Calculated properties

GW (G0W0@PBE) run on Li₃Bi [P6₃/mmc, No. 194] finished: computed bandgap energy = 0.8 eV; vs observed: Li3Bi (Fm-3m): band gap = 0.7 eV (thermal gap)
GGA-PBEsol run on chalcopyrite CdSnSb₂ finished: computed bandgap energy = 0.0 eV
GGA-PBE run on ZrGeTe4 [Cmc21], -2.4% uniaxial strain along [001] finished: computed bandgap energy = 0.3 eV; vs observed: unstrained ZrGeTe4 (Cmc21): band gap = 0.5 eV (photoresponse onset)
B3LYP run on gamma-CuBr [F-43m] finished: computed bandgap energy = 2.4 eV; vs observed: band gap = 3.05 eV (zinc blende, 298 K)
revPBE+D3 run on Cd₆SSe₂Te₃ [Cm, No. 8], (001) in-plane biaxial strain of -1.5% finished: computed bandgap energy = 0.4 eV
r²SCAN run on Ti₃PdSi₄ [Pm, No. 6] finished: computed bandgap energy = 0.0 eV
r²SCAN run on HfTi₃Si₈ [Amm2, No. 38], shear strain of +6.75% between the [100] and [010] directions finished: computed bandgap energy = 0.0 eV
HSE06@PBE run on Ge₃SiO₈ [Cmmm, No. 65], (001) in-plane biaxial strain of +3% finished: computed bandgap energy = 3.9 eV